Computed values

Q: What does DFT-PBEsol give for a neutral Cu interstitial in MgZn5S4Se2 (Cm) (24-atom cell, from the pure elements)?
A: The ΔEf is 2.63 eV.

Task: estimate the SCAN+rVV10 result for a Cu substitutional on Cd in chalcopyrite cadmium tin diarsenide (substitution level 1/8).
Answer: ΔE_sub 0.79 eV

Q: What does PET-OMat-S (machine-learned potential) give for Si substituting for P in LaPS (Pnma) (1 in 8)?
A: The ΔE_sub is 1.00 eV.

Task: estimate the mBEEF result for GaCuY2 (#123).
Answer: electronic density of states near the Fermi level (within about 0.2 eV) 0.623 states/eV per atom and average Fermi velocity 3.992 10⁵ m/s

Q: What does LAK give for BaSiN2 (I-42d)?
A: The calculated band gap Eg is 2.65 eV.
Experimentally, BaSiN2 (Cmce) has an optical gap of 4.1 eV (roughly, at an unstated temperature).

Task: estimate the vdW-DF-cx result for a Pb substitutional on In (site 2 of 4) in In5Rh (#51) (substitution level 1/20).
Answer: electronic density of states near the Fermi level (within about 0.4 eV) 0.369 states/eV per atom

Q: What does DFT-HSE06 give for the (0 1 0) face of Al4Co2Ru3Ta (#38) (slab thickness = 8.4 Å)?
A: The calculated band gap Eg is 0.00 eV.

Q: What does DFT-r2SCAN give for a neutral Mn-on-Zn antisite in TaMn4Zn (F-43m) (24-atom cell) (remark: doubtful: the cells may be in different spin or electronic states, so their differences needn't come from the stated change)?
A: The electronic density of states near the Fermi level (within about 0.4 eV) is 0.713 states/eV per atom, the spin polarization near EF is 15.99 % and the net magnetic moment of the simulation cell (spin only) is 13.12 Bohr magnetons.

Q: What does DFT-HSE06 give for Sn3Si4Ge7 (#44)?
A: The calculated maximum gap around the Fermi energy is 0.525 eV and the calculated highest occupied to lowest unoccupied eigenvalue gap is 0.525 eV.

Q: What does r2SCAN+SOC give for a Cd substitutional on Ge in tetragonal molybdenum digermanide (10% Cd-doped)?
A: The electronic density of states near the Fermi level (within about 0.4 eV) is 0.382 states/eV per atom.

Task: estimate the DFT-HSE06 result for a Cl substitutional on C in AgBC4N4 (silver tetracyanoborate) (#215) (6.25% Cl-doped).
Answer: calculated maximum gap around the Fermi energy 1.871 eV and net magnetic moment of the simulation cell (spin only) 1 Bohr magnetons

Q: What does DFT-HSE06 give for the (100) surface of Ru2CoNiAl4 (I4/mmm) (6.2 Å film)?
A: The work function φ is 4.75 eV.

Task: estimate the PET-MAD-S 1.6 (machine-learned potential) result for the (1 0 0) face of ordered Cd0.6Zn0.4S0.6Se0.4 (#44) (slab thickness = 4.0 Å).
Answer: surface formation energy 0.36 J m⁻²

Task: estimate the DFT-r2SCAN result for a film, in (100) orientation, of Al2GaV5 (~9 Å thick ({110} of the parent tetragonal lattice), outermost Al replaced by In).
Answer: work function φ 4.49 eV

Task: estimate the OFR2 result for a Sn substitutional on Hf in TaHf2Ca3N6 (#12) (substitution level 1/6) (remark: doubtful: it includes the strain energy of another functional's geometry).
Answer: ΔE_sub 5.46 eV

Task: estimate the DFT-r2SCAN result for Al4IrCo3 (#47).
Answer: calculated band gap Eg 0.00 eV

Task: estimate the DFT-HSE06 result for the (1 1 0) face of half-Heusler RhHfAs (slab thickness = 12.7 Å).
Answer: ionization potential (IP) 3.98 eV

Task: estimate the SevenNet-l3i5 (machine-learned potential) result for IrRhCo10Ni2 (Pm).
Answer: shear sound speed (polycrystalline) 2.722 km s⁻¹ and Debye temperature from elastic constants 401.4 K

Task: estimate the DFT-HSE06 result for an O substitutional on F in α-cristobalite beryllium difluoride (substitution level 1/16).
Answer: calculated maximum gap around the Fermi energy 4.634 eV, calculated highest occupied to lowest unoccupied eigenvalue gap 3.997 eV, net magnetic moment of the simulation cell (spin only) 1 Bohr magnetons and highest spin moment of any atom 0.741 Bohr magnetons

Task: estimate the HSE12s+SOC result for the (1 0 0) face of Ga2PdHf (#62) (slab thickness = 16.3 Å) (remark: doubtful: it includes the strain energy of another functional's geometry).
Answer: surface formation energy 1.86 J m⁻²

Q: What does DFT-PBEsol give for the (0001) surface of Co2GaGe2 (P-3m1) (14.1 Å film)?
A: The electronic density of states near the Fermi level (within about 0.2 eV) is 0.431 states/eV per atom.

Q: What does DFT (LDA) give for a S substitutional on Te (site 1 of 4) in ordered In0.875Ga0.125Te0.5Se0.5 (#6) (substitution level 1/8) (remark: doubtful: it includes the strain energy of another functional's geometry)?
A: The ΔE_sub is -0.71 eV.

Q: What does rev-vdW-DF2 give for the (1 0 0) face of AlGa2PtLa (#44) (slab thickness = 4.3 Å)?
A: The electronic density of states near the Fermi level (within about 0.2 eV) is 0.873 states/eV per atom.

Q: What does DFT-PBEsol give for an Ag substitutional on Cu in CuLi5O4 (#12) (substitution level 1/7)?
A: The ΔE_sub is 1.01 eV.